With MACE-MPA-0+D3(BJ) (machine-learned potential), we obtain for Ba3SiSe (Imma) (remark: without LO-TO splitting) a top zone-centre optical mode of 222 cm⁻¹.
With r2SCAN meta-GGA, we obtain for orthorhombic PdNiCuSn (#47) (remark: without LO-TO splitting) a top zone-centre optical mode of 226 cm⁻¹.
With DFT-LDA, we obtain for orthorhombic CrPt (#51) (remark: not the ground state; doubtful; without LO-TO splitting) a top zone-centre optical mode of 273 cm⁻¹.
Calculations on trigonal SnHg2STe2 (#156) with SG4 (remark: without LO-TO splitting) yield a top zone-centre optical mode of 206 cm⁻¹.
With rVV10, we obtain for orthorhombic ZnSnSeTe (#38) (remark: without LO-TO splitting) a top zone-centre optical mode of 169 cm⁻¹.
Experiment gives unstrained SiO2 (rutile (stishovite), P42/mnm) a highest zone-centre phonon of 967 cm⁻¹ (Raman scattering). Calculations on monoclinic SiO2 (#14) (ε_biax = -2.25% in the (100) plane, all other strains zero) with DFT (PBEsol) (remark: without LO-TO splitting) yield a top zone-centre optical mode of 1242 cm⁻¹.
Calculations on orthorhombic Cu3In2Sb (#38) with SevenNet-0 (machine-learned potential) (remark: without LO-TO splitting) yield a top zone-centre optical mode of 173 cm⁻¹.
With PET-MAD-S 1.6 (machine-learned potential), we obtain for tetragonal PdSi2 (#139) (remark: doubtful: it relaxed to a cell whose proportions differ from the given one's by over 8%; without LO-TO splitting) a top zone-centre optical mode of 331 cm⁻¹.